HSE06 run on PbRh4Sc2Zn (R-3m, rhombohedral) finished: average volume per atom = 15.8 Å^3/atom
r2SCANh run on BrHSeSr (P63mc, hexagonal) finished: average volume per atom = 28.0 Å^3/atom
rVV10 run on AgCuO4Se (I-4, tetragonal) finished: average volume per atom = 14.6 Å^3/atom
r²SCAN run on triclinic copper tungstate, -1.2% biaxial strain parallel to (001) finished: average volume per atom = 11.0 Å^3/atom [measured: unstrained CuWO4 (P-1): volume = 11.10 Å³/atom (diffraction)]
PBEsol run on Au2CrNi (I-4m2, tetragonal) finished: average volume per atom = 14.4 Å^3/atom
r2SCAN+D3(BJ)-ATM run on CuZrP2 (P4/nmm) finished: average volume per atom = 14.9 Å^3/atom
r²SCAN run on Cd2Pb2S5Sn (I4mm, tetragonal), +0.5% biaxial strain parallel to (110) finished: average volume per atom = 24.4 Å^3/atom
r²SCAN run on delta-molybdenum mononitride (P63mc, hexagonal) finished: average volume per atom = 10.1 Å^3/atom [measured: volume = 10.01 Å³/atom (diffraction)]
MACE-MPA-0 (machine-learned potential) run on cadmium diarsenide (CdAs2) (Pna21, orthorhombic) finished: average volume per atom = 28.3 Å^3/atom
PET-OMat-S+D3(BJ) (machine-learned potential) run on lithium thiogallate (LiGaS2) (I-42d, tetragonal) finished: average volume per atom = 19.5 Å^3/atom [measured: LiGaS2 (Pna21): volume = 20.01 Å³/atom (diffraction)]
HSEsol run on NiAlPb (F-43m) finished: average volume per atom = 17.7 Å^3/atom
PET-OMAD-S (machine-learned potential) run on CoHf3SSeTi3 (P-6, hexagonal), +1.6% biaxial strain parallel to (0001) finished: average volume per atom = 16.2 Å^3/atom
r2SCAN+D3(BJ) run on C3H5N9 (P-1, triclinic), -1% biaxial strain parallel to (001) finished: average volume per atom = 9.5 Å^3/atom [measured: unstrained C3H5N9 (P-1): volume = 9.92 Å³/atom (150 K, diffraction)]
PBEsol run on AgBaHfNaS4 (I-4, tetragonal) finished: average volume per atom = 25.0 Å^3/atom
PET-OMat-S (machine-learned potential) run on Ag3Cu5 (P2/m, monoclinic) finished: average volume per atom = 14.2 Å^3/atom
PET-OMat-S (machine-learned potential) run on CoGe2V3 (P3m1, trigonal) finished: average volume per atom = 13.2 Å^3/atom
PBEsol run on BBiCu2Se4 (Ama2, orthorhombic) finished: average volume per atom = 21.5 Å^3/atom
LDA run on Sr3CaS4 (P4/mmm) finished: average volume per atom = 24.9 Å^3/atom
rev-vdW-DF2 run on SSeSi (Pccm, orthorhombic) (remark: doubtful: it relaxed to a cell whose proportions differ from the given one's by over 8%) finished: average volume per atom = 25.9 Å^3/atom
PBEsol run on Ag5Na7O16Sb4 (P2, monoclinic) finished: average volume per atom = 13.1 Å^3/atom
r2SCAN+D3(BJ) run on AsPTe3 (C2/m, monoclinic) finished: average volume per atom = 27.1 Å^3/atom
PBEsol run on C4Cr4U (I4/m, tetragonal) finished: average volume per atom = 10.2 Å^3/atom
r2SCAN+D3(BJ) run on iodine pentafluoride (IF5) (Cmc21, orthorhombic) finished: average volume per atom = 15.6 Å^3/atom [measured: IF5 (C2/c): volume = 15.91 Å³/atom (diffraction)]
r²SCAN run on NiBiNO (P4/nmm) finished: average volume per atom = 13.5 Å^3/atom